- Pt2Pd2In (Immm): r2SCAN electronic density of states near the Fermi level (within about 0.2 eV) 0.750 states/eV per atom
- InSn2 (C2/m): HISS (remark: doubtful: the k-mesh, or the interpolation on it, may be too coarse) electronic density of states near the Fermi level (within about 0.2 eV) 0.498 states/eV per atom, mean Fermi velocity ⟨v_F⟩ 10.86 10⁵ m/s
- CaAgCuSi2 (I-4m2), at 6 GPa: HSE06 electronic density of states near the Fermi level (within about 0.2 eV) 0.239 states/eV per atom
- L10 CoPt (P4/mmm), -1% uniaxial strain along [001]: PBEsol electronic density of states near the Fermi level (within about 0.2 eV) 1.114 states/eV per atom, mean Fermi velocity ⟨v_F⟩ 3.912 10⁵ m/s, spin polarization around the Fermi energy -61.43 %, largest atomic spin magnetic moment 1.861 Bohr magnetons, strain energy 1.025 meV per atom, σ (uniaxial, tension positive) -2.374 GPa [expt.: CoPt (P4/mmm): ordered moment = 1.7 μB (for Co, on a powder)]
- Hf2SnSe4Te2 (P3m1), on the lattice of Hf2TiSe4Te2: r²SCAN+D3(BJ) electronic density of states near the Fermi level (within about 0.2 eV) 0.182 states/eV per atom
- ZrMoN2 (Amm2): LDA electronic density of states near the Fermi level (within about 0.2 eV) 0.297 states/eV per atom
- cubic perovskite strontium ferrate(IV) (Pm-3m): r²SCAN+rVV10 electronic density of states near the Fermi level (within about 0.2 eV) 0.167 states/eV per atom, spin polarization around the Fermi energy 13.70 %, largest atomic spin magnetic moment 3.353 Bohr magnetons [expt.: ordered moment = 2.96 μB (for Fe, at 2 K, by neutron diffraction, on a single crystal)]
- YNi2Ge (P6_3/mmc): WC electronic density of states near the Fermi level (within about 0.2 eV) 0.652 states/eV per atom
- Hf2MoPd (P4/mmm): revTPSS electronic density of states near the Fermi level (within about 0.2 eV) 0.660 states/eV per atom, mean Fermi velocity ⟨v_F⟩ 4.149 10⁵ m/s
- Hf2Sn2O (P-3m1): r2SCAN electronic density of states near the Fermi level (within about 0.2 eV) 0.464 states/eV per atom
- MgPdTe (F-43m): HSE06 electronic density of states near the Fermi level (within about 0.2 eV) 0.026 states/eV per atom
- CaRh2TlSi (I4mm), at 5 GPa: r²SCAN+SOC electronic density of states near the Fermi level (within about 0.2 eV) 0.387 states/eV per atom